crystal, space group, system, measured, functional, remark, result
NbRu2Al3, "P4/mmm, No. 123", -, -, DFT-r2SCAN, -, density 7.227 g/cm³; mean distance to the nearest neighbour 2.593 Å; lattice constant a 2.983 Å; lattice constant c 9.711 Å; mean distance from the Ru site to its 8 nearest neighbours 2.555 Å
ordered In0.5Ga0.5As, "R-3m, No. 166", (11-20)-plane biaxial strain: +0.75%, -, DFT-r2SCAN, -, lattice constant c 19.24 Å; density 6.588 g/cm³; mean distance to the nearest neighbour 2.712 Å; shortest distance from As to its first shell of neighbours 2.669 Å; longest distance from As to its first shell of neighbours 2.846 Å; strain normal to the (11-20) plane -0.730 %
CoGa3, "P42/mnm, No. 136", -, volume 15.60 Å³/atom (diffraction), DFT-r2SCAN, -, volume 15.3 Å³ per atom
Ca2RhZnO6, C2/m, at 5 GPa, -, DFT-HSE06, -, calculated band gap 0.79 eV
NdSH, "P4/nmm, No. 129", -, -, revM06, -, magnetic moment 1.00 μB per atom
B4BiAsSb2, "Amm2, No. 38", (001)-plane biaxial strain: +1.6%, -, GW (G0W0 from HSE06), -, calculated smallest direct gap 0.925 eV; median energy of the optical transitions 5.233 eV
Al5NPAs3, R3m, -, -, DFT-r2SCAN, -, volume 19.7 Å³ per atom
HfTi3Co2Au2, "Cm, No. 8", 5 GPa, -, DFT-r2SCAN, -, longest distance from Au to its first shell of neighbours 2.828 Å; change in volume -3.099 %
BeCdSiO4, "I-4, No. 82", -, -, DFT-HSE06, -, calculated band gap 4.83 eV
ordered Hg0.2Zn0.8Te, "R3m, No. 160", uniaxially strained by +1% along [0001], -, DFT-r2SCAN, -, volume 30.0 Å³ per atom
C8H7SbTe2, "P21, No. 4", -, -, N12, doubtful: it includes the strain energy of another functional's geometry, formation energy 0.24 eV per atom
La2Au6Si, "P-3m1, No. 164", -, -, PET-MAD-S 1.6 (machine-learned potential), without LO-TO splitting, highest zone-center phonon 271 cm⁻¹
V2B, I4/mcm, -, -, PET-OMAD-S (machine-learned potential), without LO-TO splitting, highest zone-center phonon 616 cm⁻¹
Mn2Li5Ga, "Pbam, No. 55", lattice fixed to that of Mn2Ag5Ga, -, DFT-HSE06, -, magnetic moment 0.00 μB per atom
TiCo7, P-6m2, -0.75% biaxial strain in the (0001) plane, -, SevenNet-0 (machine-learned potential), -, "energy relative to the unstrained cell 1.373 meV/atom; mean in-plane stress, positive in tension -2.651 GPa"
La4FeCuCo2Ge8, Cm, -, -, DFT-PBEsol, -, volume 18.9 Å³ per atom
V4SnC2Se, "P-6m2, No. 187", -, -, DFT-HSE06, -, calculated band gap 0.00 eV
PN2F5, "P1, No. 1", -, -, HSE06+D3, -, calculated band gap 10.13 eV
GdPtPO, "P4/nmm, No. 129", -, -, SevenNet-0 (machine-learned potential), doubtful: it relaxed to a cell whose proportions differ from the given one's by over 8%, volume 17.4 Å³ per atom
hexagonal La2O3, P-3m1, +3% shear strain between [1-100] and [0001], -, PET-MAD-S 1.6+D3(BJ) (machine-learned potential), -, energy relative to the unstrained cell 2.560 meV/atom; shear stress 1.719 GPa
HfCo4Al5, "P4/mmm, No. 123", -, -, DFT-r2SCAN, -, density of states within about 0.2 eV of the Fermi level 0.363 states/eV per atom
NaIn3Sb2Te2, P-4m2, -, -, DFT-r2SCAN, -, volume 36.9 Å³ per atom
Ba5Hg, "C2/m, No. 12", -, -, SOGGA, -, formation energy -0.18 eV per atom
Au8AgPb2, "C2/m, No. 12", -, -, DFT-PBEsol, -, volume 19.5 Å³ per atom